With DFT-LDA, we obtain for monoclinic Li$_2$CuO$_2$ [C2/c, No. 15] (-1% uniaxial strain along [100]) (remark: doubtful) a mean transverse strain of 0.242 %. Calculations on monoclinic GaAl$_4$As$_5$ [Cm, No. 8] (-2% uniaxial strain along [001]) with mBJ (remark: doubtful) yield an electron effective mass of 0.36 m_e. With PBE+D3(BJ), we obtain for trigonal TaMoS$_4$ [P$\bar{3}$m1, No. 164] (-1.6% biaxial strain in the (10-10) plane) a calculated band gap of 0.0 eV. Calculations on rhombohedral PbCdSeTe [R3m, No. 160] with r²SCAN+SOC (remark: doubtful: it includes the strain energy of another functional's geometry) yield a formation energy of -0.5 eV/atom. Experiment gives BaSrTi2O6 (alloy, Pm-3m) a smallest direct gap of 3.96 eV (film, optical transmittance). Calculations on orthorhombic BaSrTi$_2$O$_6$ [Amm2, No. 38] (-1.2% biaxial strain in the (001) plane) with r²SCAN yield a calculated smallest direct gap of 2.790 eV. With GGA-PBE, we obtain for monoclinic WTiO$_4$ [P2$_1$/c, No. 14] a mean distance from the Ti site to its 6 nearest neighbours of 2.027 Å. Calculations on monoclinic TiNb$_2$Mo$_5$ [Cm, No. 8] (-2.4% biaxial strain in the (001) plane, other dimensions held) with r²SCAN yield a density of states within about 0.2 eV of the Fermi level of 0.599 states/eV per atom, an energy relative to the unstrained cell of 33.60 meV/atom and a mean in-plane stress, positive in tension of -14.03 GPa. When ZrGeO4 (I41/a) is measured, the bulk modulus is 238 GPa. Calculations on ZrGeO4 [I-4m2] with PBEsol+U yield a bulk modulus of 171 GPa. With PBE+D3(BJ), we obtain for trigonal Ga$_4$TeSe$_3$ [P3m1, No. 156] (+1.2% uniaxial strain along [11-20]) a mean transverse strain of -0.271 %. With GGA-PBEsol, we obtain for W2NbGeSi5 [I4mm] a density of 8.911 g/cm³, a mean distance to the nearest neighbour of 2.622 Å, a lattice constant a of 3.231 Å, a lattice constant c of 24.04 Å and a mean distance from the Nb site to its 10 nearest neighbours of 2.689 Å. Calculations on hexagonal PbGe$_3$ [P6$_3$mc, No. 186] with PET-MAD-S 1.6 (machine-learned potential) yield a formation energy of 0.2 eV/atom. With GGA-PBE, we obtain for orthorhombic Hf$_2$TiWSi$_8$ [C222, No. 21] (+3.38% shear strain between [001] and [100]) a mean distance to the nearest neighbour of 2.571 Å, a shortest distance from Ti to its first shell of neighbours of 2.624 Å and a longest distance from Ti to its first shell of neighbours of 2.886 Å. With WC, we obtain for ZrTiO4 [P-4m2] (remark: doubtful) an electron effective mass of 1.03 m_e. With rev-vdW-DF2, we obtain for 1T-TiSe$_2$ (+1.6% biaxial strain in the (0001) plane, other dimensions held) (remark: without LO-TO splitting) a highest zone-center phonon of 286 cm-1. Experiment gives ZnGeN2 (Pna21) a highest zone-centre phonon of 785.9 cm⁻¹ (single crystal, polarized micro-Raman). Calculations on ZnGeN2 [R3m] with SevenNet-l3i5 (machine-learned potential) (remark: without LO-TO splitting) yield a highest zone-center phonon of 755 cm-1. Calculations on Ge4SSeTe2 [C2/m] with GGA-PBE (remark: doubtful: the gap is so narrow that the bands may be inverted) yield an electron effective mass of 0.11 m_e. With DFT-LDA, we obtain for 1T-NbTe$_2$ [P$\bar{3}$m1, No. 164] (+1.12% shear strain between [1-100] and [0001]) a density of states within about 0.2 eV of the Fermi level of 0.635 states/eV per atom, a mean Fermi velocity of 4.691 10⁵ m/s, an energy relative to the unstrained cell of 0.249 meV/atom and a shear stress of 0.301 GPa. Calculations on monoclinic Ni$_2$Cu$_3$ [C2/m, No. 12] (-1.5% biaxial strain in the (001) plane) with DFT-LDA yield a volume of 10 Å³/atom. With SevenNet-l3i5 (machine-learned potential), we obtain for Na2TaNbO6 [Pm] a lowest optical phonon at the zone centre (negative if imaginary) of 40.68 cm⁻¹. Calculations on orthorhombic Cs$_2$S$_3$ [Cmc2$_1$, No. 36] (+3.6% shear strain between [010] and [001]) with HSE06@PBE yield a calculated smallest direct gap of 2.446 eV. With CHGNet 0.3.0 (machine-learned potential), we obtain for monoclinic HfZrO$_4$ [P2$_1$/c, No. 14] (+3% biaxial strain in the (001) plane) an energy relative to the unstrained cell of 20.14 meV/atom and a mean in-plane stress, positive in tension of 8.020 GPa. Calculations on Ga2Al2N3As [Pm] with GGA-PBEsol yield a lattice constant a of 5.450 Å, a lattice constant b of 3.334 Å, a lattice constant c of 5.832 Å, a density of 4.864 g/cm³, a mean distance to the nearest neighbour of 1.997 Å and a β of the conventional cell of 90.61 °. In experiments on unstrained K2SiF6 (cubic, Fm-3m), the highest zone-centre phonon is 722 cm⁻¹ (powder, infrared and INS). Calculations on cubic K$_2$SiF$_6$ [Fm$\bar{3}$m, No. 225] (+3% biaxial strain in the (001) plane) with GGA-PBE (remark: without LO-TO splitting) yield a highest zone-center phonon of 706 cm-1. Calculations on orthorhombic RbO [Immm, No. 71] with GGA-PBE yield a lowest optical phonon at the zone centre (negative if imaginary) of 84.04 cm⁻¹.